Computed values

- GeCl2 (P62, No. 171): rev-vdW-DF2 net magnetic moment μ 0.00 μB per atom
- Sc2MnGe2 (P4/mbm): DFT-PBE E_f -0.63 eV/atom
- FeMnCuTe3 (Cc, No. 9): DFT (r2SCAN) E_f -0.22 eV/atom
- K2CrReO6 (Fm-3m): DFT (r2SCAN) D_calc 5.93 g/cm3, formation energy with respect to competing phases 58 meV atom⁻¹, crystal binding energy relative to isolated atoms 5.04 eV/atom
- Fe3Zn2Ag5O10 (C2, No. 5): DFT (r2SCAN) (remark: the magnetic order is undecided) net magnetic moment μ 0.15 μB per atom
- Bi2PbIr3Hf3 (Imm2, No. 44): DFT (r2SCAN) elastic shear modulus 48 GPa, Young's modulus E 130 GPa
- Cs2TiI2Br4 (I4/mmm): hybrid DFT (HSE06) theoretical direct gap Eg^dir 2.16 eV
- MoVCsCl6 (P3m1, No. 156): r2SCAN+rVV10 E_f -1.71 eV/atom
- SnP2S6 (R3, No. 146): rev-vdW-DF2 E_f -0.30 eV/atom
- NdB12 (Fm-3m, No. 225): DFT-PBE E_f -0.20 eV/atom
- paraelectric hexagonal MnYO3 (P63/mmc, No. 194): r2SCAN+U E_f -3.02 eV/atom
- CrRbI3 (P-1, No. 2): r2SCAN+rVV10 D_calc 4.31 g/cm3, crystal binding energy relative to isolated atoms 2.80 eV/atom
- Li3TaS4 (P63mc): DFT (r2SCAN) theoretical bandgap energy 3.27 eV
- Cu3KTe3 (Immm, No. 71): r2SCAN+rVV10 E_f -0.36 eV/atom
- Bi6Ca3Te2Cl8 (R-3m, No. 166): r2SCAN+rVV10 E_f -1.50 eV/atom
- AlFe2Si (Fm-3m, No. 225): DFT (r2SCAN) volume 10.7 Å3/atom
- Co2B2O5 (P-1, No. 2): r2SCAN+U+rVV10 volume 9.6 Å3/atom; vs experimental value: volume = 9.73 Å³/atom (diffraction)
- Na4Al2Si4O12(O2) (Fmm2): DFT (r2SCAN) theoretical bandgap energy 1.63 eV
- Pd3BrCl5 (P-1), gap: HSE06, wavelength: 2000, thickness: 500: r2SCAN+rVV10 with independent particles and HSE06's gap, at long wavelengths n(0) (IPA) 2.18, IPA birefringence Δn(0) in the static limit 0.611
- CeTl (P4/mmm): DFT (r2SCAN) largest local moment 1.29 μ_B, μ_0M_s 0.00 T, abs((N_↑ − N_↓)/(N_↑ + N_↓)) at EF 0.0 %, ferromagnetic stabilization energy relative to the lowest competing magnetic order -5 meV per magnetic atom
- Bi4RuI2 (I4/m, No. 87): an optimally tuned hybrid (PBE-based) SR exact-exchange weight from optimal tuning 6.2 %, spatial spread of the Wannier orbital on which the hybrid functional is tuned 4.34 Å²
- LaZrGe (I4/mmm): DFT (r2SCAN) E_f -0.75 eV/atom
- Li3V2O5 (P-1): r2SCAN+U largest local moment 1.42 μ_B, μ_0M_s 0.00 T, ferromagnetic stabilization energy relative to the lowest competing magnetic order -20 meV per magnetic atom
- Ba3TlO (Pm-3m): DFT-PBE net magnetic moment μ 0.00 μB per atom